1. RbCdYBr5Cl in P1, +2% uniaxial strain along [001]: MACE-MPA-0 (machine-learned potential) volume per atom 40.4 A^3/atom
2. InGe₂Te₃ in P3̄m1: LDA (remark: doubtful: it includes the strain energy of another functional's geometry) E_form -0.14 eV atom⁻¹
3. ordered CsSnBrCl₁.₅I₀.₅ in Amm2: r²SCAN electron band mass 0.22 m₀
4. SnS₂ in R3̄m, +4.5% [11̄00] uniaxial strain: PET-MAD-S 1.6+D3(BJ) (machine-learned potential) strain energy E_s 15.03 meV atom⁻¹, tension-positive uniaxial stress 4.560 GPa
5. Y3CuO6 in P2/m: SevenNet-0 (machine-learned potential) maximum phonon frequency at Γ (simulation cell) 597.5 cm-1
6. ordered Cd₀.₅Mg₀.₅S in Pmn2₁, under uniaxial strain of +2.4% in the [001] direction, other dimensions fixed: r²SCANh calculated band gap 2.96 eV
7. Sr₂HfSnO₆ in C2/m: r²SCAN+rVV10 volume per atom 13.4 A^3/atom
8. CoNiAl₂ in Cm: r²SCAN average distance from the Co site to its 13 nearest neighbors 2.603 Å
9. ordered Cd₀.₈Zn₀.₂S₀.₈Te₀.₂ in I4̄m2: PBEsol B_0 59 GPa
10. TiVCo2P2 in P-4m2: r²SCAN+SOC magnetic moment per atom 0.17 μB per atom
11. AlGa2PAs2 in I-4m2, +1% uniaxial strain along [100]: HSE06 calculated lowest direct bandgap 2.140 eV
12. HfSiS₄ in I4₁/amd: HSE06 volume per atom 20.6 A^3/atom
13. Zr₄O₂SbS in P6̄m2: SevenNet-0 (machine-learned potential) B_0 145 GPa
14. Ge₉Si₅ in R3m: PBEsol E_form 0.01 eV atom⁻¹
15. PbMgCd₂Zn₂Se₆ in Cm: WC (remark: doubtful: this method may have relaxed the cell to another structure than the given one) volume per atom 25.6 A^3/atom
16. SnGe2C in R3m: PBEsol frequency of the lowest Γ-point optical mode (negative values denote imaginary frequencies) 71.77 cm-1
17. RuB2-type OsB₂, at 3 GPa: r²SCAN mean density of states in a window of roughly ±0.2 eV centred on E_F 0.184 states/eV per atom, directionally averaged bare plasma frequency 4.638 eV, mean ρ_0 × λ over crystal directions 15.58 10⁻¹⁶ Ω m²
18. PbGe5 in P3m1: PET-OMat-S (machine-learned potential) E_form 0.13 eV atom⁻¹
19. ZnAl₂Se₂S₂ in P2: PBEsol B_0 52 GPa
20. CuGaSTe in I2₁2₁2₁: PBEsol+D3 electron band mass 0.08 m₀
21. CaCuO2 in P4/mmm, +3% biaxial strain in the (100) plane: PET-OMAD-S (machine-learned potential) frequency of the lowest Γ-point optical mode (negative values denote imaginary frequencies) 45.90 cm-1
22. MgZn₅O₆ in C222: PET-OMAD-S (machine-learned potential) volume per atom 11.8 A^3/atom
23. MoNi in Pmma: HSE06 frequency of the lowest Γ-point optical mode (negative values denote imaginary frequencies) 52.35 cm-1
24. HfAu2 in P6/mmm: HSE06 E_form -0.44 eV atom⁻¹
25. BaAg₂Sn₃ in P6/mmm: r²SCAN directionally averaged bare plasma frequency 6.716 eV, ω_p (basal plane) 6.931 eV, Drude plasma energy ħω_p along the c axis 6.263 eV, mean ρ_0 × λ over crystal directions 12.55 10⁻¹⁶ Ω m², basal-plane ρλ 11.91 10⁻¹⁶ Ω m², ρ × λ parallel to the c axis 14.06 10⁻¹⁶ Ω m²
26. Ta₂NbV₃Mn₆ in Cmmm, biaxially strained by +3% in the (010) plane: HSE06 calculated band gap 0.00 eV
27. TiC in P6/mmm: v2-sregTM mean density of states in a window of roughly ±0.2 eV centred on E_F 0.380 states/eV per atom
28. MnAl in Pm-3m, +1.6% biaxial strain in the (110) plane: r²SCAN mean density of states in a window of roughly ±0.2 eV centred on E_F 0.505 states/eV per atom, avg. Fermi velocity v_F 5.490 10⁵ m/s, spin polarization P close to the Fermi level -45.22 %, largest atomic spin magnetic moment 3.466 Bohr magnetons, strain energy E_s 5.802 meV atom⁻¹, average in-plane stress (tensile positive) 4.092 GPa; vs lab value: unstrained MnAl (τ, P4/mmm): ordered moment 1.94 μB (for Mn)
29. antiperovskite Mn₄N: PBEsol magnetic moment per atom 0.31 μB per atom; vs lab value: saturation moment per atom 0.2 μB
30. Al₂NP in Pmn2₁, at 3 GPa: PET-MAD-S 1.6 (machine-learned potential) direction-averaged lattice contribution to the thermal conductivity at room temperature 37.94 W/m-K, mean phonon thermal conductivity κ_ph at room temperature, excluding phonon-isotope scattering 37.95 W/m-K
31. CrAu₄ in C2/m, biaxially strained by +1.5% in the (001) plane: PBEsol mean density of states in a window of roughly ±0.4 eV centred on E_F 0.485 states/eV per atom, maximum phonon frequency at Γ (simulation cell) 190.6 cm-1, largest atomic spin magnetic moment 3.568 Bohr magnetons, strain energy E_s 3.739 meV atom⁻¹, average in-plane stress (tensile positive) 2.510 GPa; vs lab value: unstrained CrAu4 (Au4X structure, I4/m): ordered moment 3.2 μB (for Cr, literature magnetic measurement)
32. Hf₃TaC₄ in P4/mmm: PET-MAD-S 1.6 (machine-learned potential) volume per atom 12.1 A^3/atom